Formula	Symmetry	Case	Theory	Remark	Result	measured
Ga4Se3Te3	Cm	-	rVV10	doubtful: it relaxed to a cell whose proportions differ from the given one's by over 8%	directional harmonic mean hole mass ⟨1/mh*⟩⁻¹ 0.225 m_0	-
Ga4C3	R-3m	biaxial ε∥ = +0.8%, (0001) plane	PET-OMat-S (machine-learned potential)	-	cell volume per atom 12.9 Å3/atom	-
Cu2SiS3	Imm2	biaxial ε∥ = -2.25%, (010) plane	PBEsol+D3	-	E_strain 9.235 meV atom⁻¹; mean in-plane normal stress in the tension-positive convention -3.932 GPa	-
NaGaAs	C2/m	-	BLYP+D3(BJ)	-	cell volume per atom 22.3 Å3/atom	-
ordered CdS0.2Se0.6Te0.2	Imm2	-	hybrid DFT (HSE06)	-	theoretical bandgap 1.36 eV	-
Zr4Co4ZnAg	C2/m	-	DFT (LDA)	-	density of states within about 0.4 eV of the Fermi energy 0.946 states/eV per atom	-
Sr2PtPd3	R-3m	-	DFT-PBEsol	-	elastic stiffness coefficient c33 185.5 GPa; elastic stiffness coefficient c44 40.41 GPa; Poisson's ratio (Hill) 0.323; longitudinal wave velocity of the polycrystalline aggregate 4.083 km s⁻¹; transverse acoustic velocity vT in polycrystalline form 2.089 km s⁻¹; Debye temperature from elastic constants 258.7 K	-
ZrV4W	F-43m	-	DFT-PBEsol	-	lowest ω_opt(Γ) (< 0 if imaginary) 148.5 1/cm; EPC constant λ 1.172; electron mean free path (EMFP) at room temperature 1.737 nm	-
ordered Mg0.25Cd0.25Zn0.5O	Pmm2	-	r2SCAN+rVV10	-	cell volume per atom 12.6 Å3/atom	-
CaNiGa2	Cmcm	-	vdW-DF3-opt1	-	density of states within about 0.2 eV of the Fermi energy 0.465 states/eV per atom	-
V2GeN	P63/mmc	-	hybrid DFT (HSE06)	-	cell volume per atom 11.4 Å3/atom	-
ScAlN2	Cm	on the lattice of ScGaN2	DFT (r2SCAN)	-	theoretical bandgap 3.01 eV	-
Pt2PdAu3	P-3m1	-	HSE12	-	density of states within about 0.4 eV of the Fermi energy 0.367 states/eV per atom	-
TiSi3C4	Pmm2	biaxial ε∥ = -0.5%, (001) plane	GFN1-xTB (tight binding)	-	theoretical bandgap 0.96 eV	-
MgGeO3	R32	-	GW (G0W0@r2SCAN)	-	theoretical bandgap 5.77 eV	MgGeO3 (Pbca): optical gap = 5.68 eV (polycrystal, 295 K, diffuse reflectance)
CoMo3	C2/m	-	DFT-PBEsol	-	density of states within about 0.4 eV of the Fermi energy 1.063 states/eV per atom; spin polarisation near the Fermi level -17.48 %; highest phonon frequency at q = 0 for the cell used in the calculation 268.9 1/cm; highest spin moment of any atom 1.087 Bohr magnetons	-